DFT results

formula  symmetry  case  observed  functional  remark  result
Co$_{2}$Fe$_{3}$  #12  -  -  DFT (PBEsol)  -  average DOS within approximately ±0.2 eV of the Fermi level 0.812 states/eV per atom; electron spin polarization in an energy window around E$_{F}$ -53.95 %; max. atomic spin moment m$_{s}$ 2.578 μB
CoNi$_{2}$Ag  #166  -  -  DFT (r2SCAN)  -  lattice constant a 2.596 Å; c-axis lattice parameter 25.42 Å; ρ$_{calc}$ 9.544 g/cm³; mean nearest-neighbour distance 2.484 Å
Rb$_{3}$RhH$_{6}$  #225  -  -  MACE-MPA-0 (machine-learned potential)  -  volume per atom 16.0 Å^3/atom
Ca$_{2}$CN$_{2}$O  #166  -  -  MACE-MPA-0 (machine-learned potential)  -  second-order elastic constant C$_{44}$ 14.98 GPa; ν$_{H}$ 0.341
wurtzite CdS  P63mc  -  volume 25.12 Å³/atom (diffraction)  hybrid DFT (HSE06)  -  volume per atom 25.5 Å^3/atom
Sc2SbTe  P-6m2  -  -  DFT (PBEsol)  -  enthalpy of formation -1.14 eV/atom
TlScF6  R-3  -  -  hybrid DFT (HSE06)  doubtful: two programs disagree under PBEsol  volume per atom 17.4 Å^3/atom
4H-Ge  #194  -1.6% strain applied along the [11$\bar{2}$0] axis  unstrained Ge (diamond cubic, Fd-3m): highest zone-centre phonon 300.5 cm⁻¹ (300 K, micro-Raman spectroscopy)  DFT (LDA)  without LO-TO splitting  highest-frequency Γ mode without LO–TO splitting 293 1/cm